First-principles data

tetragonal CaZn2O3 in I4/mmm, No. 139 / r2SCAN / volume: 11.2 Å³ per atom
PdNiSi4 in P4/mmm / MACE-MPA-0 (machine-learned potential) / volume: 15.0 Å³ per atom
tetragonal Zr2Ag in I4/mmm, No. 139, +0.75% biaxial strain in the (001) plane / EAM (force field) (remark: doubtful: it relaxed to a cell whose proportions differ from the given one's by over 8%) / volume: 21.4 Å³ per atom; vs lab value: unstrained Zr2Ag (I4/mmm): volume 21.08 Å³/atom (diffraction)
tetragonal VZr2CN2 in I4mm, No. 107 / MACE-MPA-0 (machine-learned potential) / volume: 11.6 Å³ per atom
cubic elemental barium in Im-3m, No. 229, -2.4% uniaxial strain along [111] / optB86b-vdW / volume: 57.2 Å³ per atom; vs lab value: unstrained Ba (Im-3m): volume 63.44 Å³/atom (300 K, diffraction)
CsCl-type ScCu / r2SCAN / volume: 16.9 Å³ per atom; vs lab value: volume 17.26 Å³/atom (diffraction)
GaAlSb2 in P-4m2, +1.2% biaxial strain in the (001) plane / PET-OMAD-S (machine-learned potential) / volume: 29.2 Å³ per atom
tetragonal CaCu2Si2 in I4/mmm, No. 139 / PBE / volume: 16.5 Å³ per atom; vs lab value: volume 16.32 Å³/atom (diffraction)
tetragonal Hf2Pd in I4/mmm, No. 139 / SevenNet-0 (machine-learned potential) / volume: 19.6 Å³ per atom; vs lab value: volume 19.48 Å³/atom (diffraction)
zinc-blende cadmium(II) telluride in F-43m, No. 216 / PBEsol / volume: 34.2 Å³ per atom; vs lab value: volume 34.01 Å³/atom (diffraction)
trigonal CoCuAl3 in P3m1, No. 156 / PBEsol / volume: 13.8 Å³ per atom
rhombohedral LiScS2 in R-3m, No. 166 / r2SCAN / volume: 18.0 Å³ per atom